crystal & symmetry & method & remark & result & experiment \\
\hline
orthorhombic BaHo2Te4 & Pnma & DFT-HSE06 & 4f levels left out & calculated E_g^dir 1.35 eV; calculated band gap with SOC 1.13 eV & - \\
cubic BaSrZnWO6 & F-43m & DFT-HSE06 & - & calculated E_g^dir 4.65 eV; calculated band gap with SOC 4.52 eV; D_calc 7.29 g/cm³; decomposition energy (negative if stable) 16 meV/atom & BaSrZnWO6 (Fm-3m): band gap 3.5 eV (powder, 295 K, diffuse reflectance) \\